Compound	Space group	System	Functional	Result	experiment
ThNi	No. 62	-	DFT (r2SCAN)	ΔEf -0.39 eV atom⁻¹	-
HBr2	No. 2	-	HSE06+D3	ΔEf -0.18 eV atom⁻¹	-
CrB2	No. 194	-	DFT (PBE)	crystallographic density Dx 5.20 g/cm^3; atomization energy per atom 5.96 eV atom⁻¹; D(EF) 0.39 per eV per atom	CrB2 (P6/mmm): density = 5.2 g/cm³
Ag3ReO5	No. 147	-	DFT (r2SCAN)	ΔEf -0.88 eV atom⁻¹	-
Ca3WO6	No. 148	-	PBEsol, at 300 K with vibrations	atomic volume at 300 K with phonon contributions (PBEsol) 13.85 A^3/atom	Ca3WO6 (P21/c): volume = 12.91 Å³/atom (diffraction)
VW2Ir4Ga	No. 25	-	DFT (r2SCAN)	modulus of rigidity 104 GPa; Young's modulus of elasticity 280 GPa	-
Ti3Re3Ge2Si	No. 189	-	DFT (r2SCAN)	volume per atom 14.7 A^3/atom	-
Cs3Ag3P2	No. 194	-	DFT (r2SCAN)	crystallographic density Dx 4.89 g/cm^3; energy relative to the most stable decomposition products 101 meV/atom; atomization energy per atom 2.49 eV atom⁻¹	-
LaCo3	R-3m	-	the learned potential PET-OMATPES	relative energy ΔE of the lowest-energy competitor found (crystal = 0, energies and relaxed geometries from the same ML force field) -73 meV/atom	-
CaMgSiO4 olivine	-	-	DFT (r2SCAN)	net spin moment 0.00 μ_B/atom	-
Rb2CrBr4	No. 139	-	r²SCAN+U	crystallographic density Dx 3.34 g/cm^3; energy relative to the most stable decomposition products 19 meV/atom	-
Cs2BiCl6	No. 164	-	DFT (r2SCAN)	volume per atom 32.7 A^3/atom	-
CuMnF4	I4/mcm	compare: mixture	RPBE	bandgap computed using the RPBE functional 0.53 eV	-
CsCdP	P4/nmm	-	r²SCAN+rVV10	modulus of rigidity 18 GPa; Young's modulus of elasticity 45 GPa	-
FeTe2	No. 205	-	DFT (r2SCAN)	B0 36 GPa	-
Ra3Tm4O9	No. 148	-	DFT (r2SCAN)	crystallographic density Dx 9.29 g/cm^3; energy relative to the most stable decomposition products -30 meV/atom	-
Li3Ti4O9	Amm2	-	DFT (PBEsol)	net spin moment 0.00 μ_B/atom	-
Co2F7	No. 8	-	r²SCAN+U	ΔEf -1.82 eV atom⁻¹	-
FeCoOsSi	No. 216	-	DFT (r2SCAN)	ΔEf -0.28 eV atom⁻¹	-
CeMn2Si2	No. 139	-	DFT (r2SCAN)	volume per atom 17.8 A^3/atom	-
Ge4TeSe3	No. 6	-	r²SCAN+rVV10	crystallographic density Dx 5.52 g/cm^3; energy relative to the most stable decomposition products 40 meV/atom; atomization energy per atom 3.52 eV atom⁻¹	-
LaRh	No. 63	-	DFT (r2SCAN)	net spin moment 0.00 μ_B/atom	-
K2Cu2PdO4	No. 12	-	a learned potential, on a structure that the potential relaxed and DFT didn't	mean atomic volume of the structure optimised with a machine-learned potential and not with DFT 16.38 A^3/atom; formation energy from a machine-learning potential on its own relaxed structure without DFT relaxation -0.948 eV atom⁻¹; MLIP energy above competing phases (MLIP-relaxed structure, no DFT relaxation) 78 meV/atom	-
FeMoO4	No. 65	-	r²SCAN+U	volume per atom 10.8 A^3/atom	-
Be7BP3	No. 38	-	r²SCAN+rVV10	crystallographic density Dx 2.28 g/cm^3; atomization energy per atom 4.23 eV atom⁻¹; D(EF) 0.011 per eV per atom	-
Pt3Zn2S2	R-3m	-	DFT (r2SCAN)	net spin moment 0.00 μ_B/atom	-
TlOH·H2O	No. 36	-	optB86b-vdW	volume per atom 11.6 A^3/atom	-
RbZn4Sb4	No. 65	-	r²SCAN+rVV10	crystallographic density Dx 5.08 g/cm^3; atomization energy per atom 2.22 eV atom⁻¹; D(EF) 0.223 per eV per atom	-
ScNbO4	No. 14	-	DFT (r2SCAN)	calculated bandgap energy 2.51 eV	ScNbO4 (P2/c): optical gap = 4.8 eV (from a fit with excitons, not a Tauc plot, at room temperature, by diffuse reflectance, on a powder)
Sr3AlO4F	No. 140	-	hybrid DFT (HSE06)	calculated bandgap energy 5.92 eV	-
PdTl2Pb5	No. 87	-	DFT (r2SCAN)	net spin moment 0.00 μ_B/atom	-
Cs5AgAs2	R-3m	-	HSE06 under pressure (with r²SCAN+rVV10's cells and pressures)	derivative of the minimum direct HSE06 bandgap with respect to ln V -0.39 eV	-